## ordered Zn0.5Cd0.5Al2O4 (space group F-43m)
WC results
remark: doubtful: it includes the strain energy of another functional's geometry
mixing enthalpy with respect to Fd-3m CdAl2O4 and Fd-3m ZnAl2O4: 15.88 meV per atom

## rock-salt GdN, (1 1 0) slab, 7.0 Å slab
PBEsol results
largest single-site spin moment (m_max): 6.795 μ_B

## Co3V2Si4 (space group P-3m1)
PBEsol results
density of electronic states g(E) within roughly 0.4 eV on either side of the Fermi level: 0.486 states/eV per atom

## ordered PtS1.4Se0.6 (space group P3m1)
PBE results
density of electronic states g(E) within roughly 0.4 eV on either side of the Fermi level: 0.154 states/eV per atom

## 4H-SiC (space group P6_3mc)
PBEsol results
formation energy per atom: -0.27 eV per atom
experiment: formation enthalpy -66.6 kJ/mol, or -0.345 eV/atom (4H)

## GaBS2 (space group P-6m2), neutral boron-site vacancy, 32 atoms/cell
LDA results
remark: doubtful: the moment doesn't fit the electron count, so bands are partly filled on this k-mesh
total magnetization of the cell: 0.749 μ_B
largest single-site spin moment (m_max): 0.262 μ_B

## AuAl (space group P2_1/m), (1 0 0) slab, 19.1 Å slab
r2SCAN results
density of electronic states g(E) within roughly 0.2 eV on either side of the Fermi level: 0.251 states/eV per atom

## ordered InP0.8As0.2 (space group Imm2)
PBE0@PBE results
computed bandgap energy: 1.40 eV

## ordered In0.5Ga0.5Te (space group R-3m), nickel substituting for indium, 1 in every 7 substituted
r2SCAN results
remark: doubtful: it includes the strain energy of another functional's geometry
energy of substitution: 0.88 eV

## akimotoite (MgSiO3) (space group R-3), aluminum substituting for magnesium, 1 in every 8 substituted
PBEsol results
energy of substitution: 3.89 eV

## In (space group I4/mmm), (0 0 1) slab, 13.7 Å slab
optB88-vdW results
remark: doubtful
density of electronic states g(E) within roughly 0.2 eV on either side of the Fermi level: 0.503 states/eV per atom

## PtNiGe2 (space group Pmn2_1), (1 0 0) slab, 5.4 Å slab
PBEsol results
computed bandgap energy: 0.00 eV

## ordered Cs0.5Rb0.5NiCl3 (space group P-6m2)
PET-OMat-S (machine-learned potential) results
Hill shear modulus: 5.84 GPa
isotropic Young's modulus in the Voigt–Reuss–Hill (VRH) scheme: 15.64 GPa
frequency of the highest optical mode at Γ in the computed cell: 264.7 cm⁻¹
mixing enthalpy with respect to P63/mmc RbNiCl3 and P63/mmc CsNiCl3: 2.073 meV per atom
Poisson's ratio from the Hill-averaged bulk and shear moduli: 0.340

## Al5N2P2As (space group R3m), (11-20) slab, 5.4 Å slab
PBEsol results
γ_surf: 0.72 J/m²

## WS2 (space group P63/mmc), sheet, 2 layers
PBE results
conduction band minimum below the vacuum level: 3.92 eV
experiment: WS2 (R3m): electron affinity 3.62 eV (film, 1 layer, inverse photoemission with UPS)

## BaFe2PAs (space group I4mm), (1 0 0) slab, 7.7 Å slab
r2SCAN results
remark: doubtful: it includes the strain energy of another functional's geometry
γ_surf: 1.51 J/m²

## Ga2AsN (space group Cm), (010) surface, 16.0 Å film
HSE06@PBE results
IP: 5.57 eV

## NiAs-type CrTe (space group P63/mmc), (10-10) surface, 3.5 Å film
PBE results
WF: 4.52 eV

## hcp Cu (space group P63/mmc), (0001) surface, 10.3 Å film
PBE+D3 results
density of electronic states g(E) within roughly 0.2 eV on either side of the Fermi level: 0.291 states/eV per atom

## ordered Sn1.5Si1.5N4 (space group P-6), gallium substituting for silicon, 1 in every 6 substituted
r2SCAN results
remark: doubtful
total magnetization of the cell: 1 μ_B

## ZnSiN2 (space group R3m), (11-20) surface, 9.2 Å film
PBE0@PBE results
conduction band minimum below the vacuum level: 3.62 eV

## TaVN2 (space group Imm2), (1 0 0) slab, 5.7 Å slab
r2SCAN results
computed bandgap energy: 0.00 eV

## TiGeSi (space group Imm2)
r2SCAN results
a-axis length: 3.026 Å
b-axis lattice constant: 3.475 Å
c: 8.552 Å

## Hf2VRe3 (space group P6_3/mmc)
SevenNet-l3i5 (machine-learned potential) results
single-crystal elastic constant C44: 3.04 GPa
Poisson's ratio from the Hill-averaged bulk and shear moduli: 0.479

## Pb2SO5 (space group C2/m)
PBEsol results
remark: doubtful: it includes the strain energy of another functional's geometry
formation energy per atom: -1.47 eV per atom
experiment: formation enthalpy -1157.5 kJ/mol, or -1.4995 eV/atom (298 K)

## CsAlBr4 (space group Pnma), (100) surface, 12.6 Å film
PBE results
IP: 6.79 eV

## Ni6In2BiSb (space group P2), neutral indium-site vacancy (site 1 of 2), 30-atom cell, μ_i = μ_i(pure element)
PET-OMat-S (machine-learned potential) results
E_form: 2.44 eV

## Cd5HgS3TeSe2 (space group Pm)
PET-OMAD-S+D3(BJ) (machine-learned potential) results
average volume per atom: 26.5 A^3/atom

## ordered Ge0.25Si0.75 (space group Pmn2_1), (1 1 0) slab, 10.4-Å-thick slab passivated with hydrogen
PBEsol results
E_surf with the bulk solid and H2 molecules as reference states: 0.283 J/m²

## ordered In0.2Al0.8P0.6As0.4 (space group R3m), neutral antisite aluminum on the phosphorus sublattice (next to 3 Al and 1 In), 40-atom cell, μ_i = μ_i(pure element)
r2SCAN results
remark: doubtful
E_form: 3.81 eV

## Si4GeC3 (space group P3m1)
AM05 results
density of electronic states g(E) within roughly 0.4 eV on either side of the Fermi level: 0.220 states/eV per atom

## ordered In2Si1.5Ge0.5O7 (space group R-3m)
PBE results
average volume per atom: 10.1 A^3/atom